## Al2Cu (C2/c)
DFT (r2SCAN) results
volume: 14.3 Å³/atom
lab value: Al2Cu (I4/mcm): volume 14.96 Å³/atom (diffraction)

## Ba2C4CaO12Sr (Pm)
RS-DDH results
computed band gap: 8.39 eV

## S3SnSr (R-3c)
hybrid DFT (HSE06) results
volume: 23.9 Å³/atom

## MgZn2O3 (P3m1), +2% biaxial strain in the (0001) plane
PET-OMAD-S+D3(BJ) (machine-learned potential) results
volume: 11.9 Å³/atom

## PdSr2 (I4/mmm)
DFT (LDA) results
volume: 31.5 Å³/atom

## B2Y (I4/mmm)
hybrid DFT (HSE06) results
volume: 15.7 Å³/atom
lab value: B2Y (P6/mmm): volume 12.12 Å³/atom (diffraction)

## TiNbNi2Zn2 (P-3m1), +2% uniaxial strain along [1-100], other dimensions held
rMS-RPBEl results
density of states within about 0.2 eV of the Fermi level: 0.446 states/eV per atom

## MoSi2 (P4/mmm), cell parameters taken from FeSi2
DFT (PBEsol) results
lowest optical phonon at the zone centre (negative if imaginary): 229.6 cm⁻¹

## Mg2PbZnSe4 (I-42m)
DFT (PBEsol) results
lowest optical phonon at the zone centre (negative if imaginary): 48.82 cm⁻¹
mean electronic relative permittivity: 6.676
long-wavelength refractive index (mean over directions): 2.584
birefringence (extraordinary less ordinary index): -0.165

## HfO8Si2Sn (C2/m)
DFT (PBEsol) results
computed band gap: 2.81 eV

## 1T-PdSe2
hybrid DFT (HSE06) results
remark: without LO-TO splitting
highest zone-center phonon: 248 cm-1
lab value: PdSe2 (orthorhombic puckered pentagonal layered, Pbca): highest zone-centre phonon 271.5 cm⁻¹ (300 K, Raman)

## La4S4TeSe (C2/m)
HISS results
volume: 34.6 Å³/atom